DFT results

compound, symmetry, case, observed, theory, remark, result
NbMoRu2, P4/mmm, -, -, DFT (PBE), -, density of states within about 0.2 eV of the Fermi level 1.099 states/eV per atom
GdTaO4, P2/c, -, -, DFT (PBE), -, largest spin moment on one atom 6.815 μB
AgLiSb2F12, R-3m, at 7.5 GPa, -, HSE06@PBE, -, calculated smallest direct gap 3.656 eV
ScInSi2O7, C2, at 12 GPa, -, DFT (PBEsol), -, volume 11.0 Å³/atom
sudburyite (PdSb), P63/mmc, +1.5% biaxial strain in the (10-10) plane, "unstrained PdSb (B8_1, P63/mmc): band gap = 0 eV (a metal, no gap)", DFT (PBE), -, calculated band gap 0.00 eV
3R-MoS2, -, -, -, r2SCAN+rVV10, -, calculated band gap 1.02 eV
PtSe2, -, "free-standing 2D crystal, +4% in-plane uniaxial strain perpendicular to the shortest lattice vector, other dimensions fixed", -, DFT (PBEsol), -, "energy relative to the unstrained cell 14.10 meV/atom; uniaxial stress, positive in tension 2.884 N/m"
Sc3AlO6, R-3, -, -, DFT (LDA), -, hole mass (harmonic mean over directions) 2.458 m_e
Ag8SeS3, Pm-3m, -, -, DFT (PBE), doubtful, longitudinal speed of sound in a polycrystal 3.235 km/s; transverse speed of sound in a polycrystal 1.034 km/s; elastic Debye temperature 127.7 K
HfCl, R-3m, -, -, DFT (LDA), doubtful: it includes the strain energy of another functional's geometry, energy of formation -1.47 eV/atom
K2WO4, C2/m, "biaxial ε∥ = +0.8%, (001) plane", -, PET-OMAD-S (machine-learned potential), -, lowest optical phonon at the zone centre (negative if imaginary) 23.33 cm⁻¹
Sr3ZrMn2O9, P63/mmc, -, -, DFT (r2SCAN), -, net moment 0.00 μB/atom
rock-salt PbTe, Fm-3m, -, "a = 6.439 Å (altaite, synthetic material, X-ray diffraction), density = 8219 kg/m³ (cubic, 300 K)", DFT (PBEsol), -, lattice constant a 6.444 Å; density 8.312 g/cm³; mean distance to the nearest neighbour 3.222 Å; shortest distance from Te to its first shell of neighbours 3.222 Å; longest distance from Te to its first shell of neighbours 3.222 Å
ordered In0.25Al0.75N, P3m1, "-1.5% biaxial strain in (0001), no Poisson relaxation", -, DFT (PBE), -, "energy relative to the unstrained cell 6.960 meV/atom; mean in-plane stress, positive in tension -6.422 GPa"
SbTaC2, P3m1, -, -, DFT (r2SCAN), -, density of states within about 0.2 eV of the Fermi level 0.422 states/eV per atom
In2GaAlN4, Ama2, -, -, PET-OMat-S (machine-learned potential), -, volume 13.5 Å³/atom
BaSc2Si2O8, P-3, -, -, SevenNet-l3i5 (machine-learned potential), -, bulk modulus 65 GPa
ordered Ge0.3Si0.7, R3m, "biaxial ε∥ = +1%, (0001) plane", -, Tersoff (force field), -, volume 21.1 Å³/atom
KNaPdH4, I-4m2, -, -, DFT (LDA), doubtful: it includes the strain energy of another functional's geometry, energy of formation -0.34 eV/atom
ordered Sn0.5Si0.5C, P3m1, "P3m1-ordered, unlike-pair fraction 38%", -, DFT (PBE), -, hole mass (harmonic mean over directions) 0.512 m_e; energy relative to the P63mc order 8.621 meV/atom
B2 TiPt, -, -, -, MEAM (force field), without LO-TO splitting, top optical phonon 262 cm-1
AgCoSn, I4/mmm, -, -, PET-OMat-S (machine-learned potential), without LO-TO splitting, top optical phonon 212 cm-1
TaVO5, Pm, at 9 GPa, -, DFT (r2SCAN), -, calculated band gap 1.37 eV
PdAs2, Pa-3, -, volume = 17.81 Å³/atom (diffraction), DFT (PBE), -, volume 18.7 Å³/atom